Computed values

formula, symmetry, theory, remark, volume [Å3/atom], experiment
triclinic Cd8O2Se5S, "P1, #1", r²SCAN, -, 24.8, -
monoclinic HgPb2O2Cl2, "C2/m, #12", PET-MAD-S 1.6 (machine-learned potential), -, 22.3, -
cubic Ga6CrLa2, "Fm-3m, #225", PBEsol, not the ground state, 19.5, -
hexagonal AlZnV4C2, "P-6m2, #187", PET-OMat-S (machine-learned potential), -, 12.0, -
Ta4CrMn, Amm2, r²SCAN, -, 15.7, -
hexagonal Ti4C2AsP, "P-6m2, #187", PBEsol, -, 12.6, -
tetragonal NiV8, "I4/mmm, #139", MEAM (force field), -, 13.3, -
delafossite CoCuO2, -, PBEsol, -, 9.7, volume = 10.05 Å³/atom (diffraction)
cubic CdMg3Te4, "Pm-3m, #221", PET-OMat-S (machine-learned potential), -, 27.3, -
Zr2SnGe, Pmc21, PET-OMat-S (machine-learned potential), -, 21.2, -
MnGe, P213, PET-OMat-S (machine-learned potential), -, 13.7, -
Ta5VMo4, P4/mmm, SevenNet-0 (machine-learned potential), -, 16.7, -